Computed values

Oxygen on the nitrogen site (ON) (site 3 of 4) in ordered Sc0.5In0.5N (P2/m) (on 1 of 12 sublattice sites) was studied in DFT-PBEsol, where its ΔE_sub equals -2.02 eV.
GaAl2N3 (P-3m1) was studied in DFT-r2SCAN, where its volume equals 8.6 Å³/atom.
The (110) surface of zinc-blende CdTe (F-43m) (11.7 Å film) was studied in MS2 (remark: doubtful: it includes the strain energy of another functional's geometry), where its specific surface energy equals 0.26 J/m2.
Within AM05, a neutral Ti vacancy in TiSnS4 (I-4) (30-atom cell, from the pure elements) (remark: doubtful: it includes the strain energy of another functional's geometry) is found to have an E_f of 3.72 eV.
Within SevenNet-l3i5 (machine-learned potential), the (100) surface of rutile GeO2 (P42/mnm) (6.6 Å film) is found to have a specific surface energy of 0.78 J/m2.
Within DFT-PBE, ordered In0.5Al0.5As0.5Sb0.5 (P222_1) is found to have a volume of 29.6 Å³/atom.
Antimony on the silicon site (SbSi) in ordered TiSi0.5Ge0.5 (Pmma) (x_Sb = 25%) was studied in DFT-r2SCAN, where its a-axis length equals 6.335 Å, its b lattice parameter equals 3.650 Å, its lattice constant c equals 6.286 Å, its avg. dopant–NN distance (6 neighbors) equals 2.742 Å and its change in average atomic volume equals 3.744 %.
A neutral Si vacancy (site 1 of 2) in CaZrCo4Si4 (C2/m) (30-atom cell, from the pure elements) was studied in DFT-r2SCAN (remark: doubtful: it includes the strain energy of another functional's geometry), where its E_f equals 3.86 eV.
Ta4C3 (R3m) was studied in DFT-PBE, where its density of states within about 0.4 eV of the Fermi energy equals 0.301 states/eV per atom.
A (111) surface slab of Mg3Sc (~8 Å thick, outermost Mg replaced by Al) was studied in DFT-PBEsol, where its density of states within about 0.2 eV of the Fermi energy equals 0.916 states/eV per atom.
Within DFT-PBEsol, a (001) slab of pyrite iron diselenide (11.4 Å slab) (remark: doubtful) is found to have a specific surface energy of 1.11 J/m2.
A (11-20) slab of TaSiC2 (R3m) (6.4 Å slab) was studied in DFT-r2SCAN (remark: doubtful: it includes the strain energy of another functional's geometry), where its specific surface energy equals 1.92 J/m2.
A sheet of Pt3S3TeSe2 was studied in DFT-PBE, where its theoretical bandgap equals 1.34 eV.
A (100) slab of ordered Zr0.5Ti0.5O2 (Pmn2_1) (7.8 Å slab) was studied in DFT-r2SCAN, where its theoretical bandgap equals 4.31 eV. When bulk Zr0.5Ti0.5O2 (alloy, Pbcn) is measured, the band gap is 3.65 eV (diffuse reflectance at room temperature).
Within DFT-PBE, ZrWN2 (P-6m2) is found to have an a-axis length of 3.673 Å, a lattice constant c of 4.424 Å, a calculated density of 9.740 g/cm3, a mean NN distance of 2.120 Å and a minimum interatomic distance of 2.120 Å.
A two-dimensional crystal of r-boron nitride (R3m) (layer count 1) was studied in HSE06@PBE, where its ionisation energy equals 6.63 eV.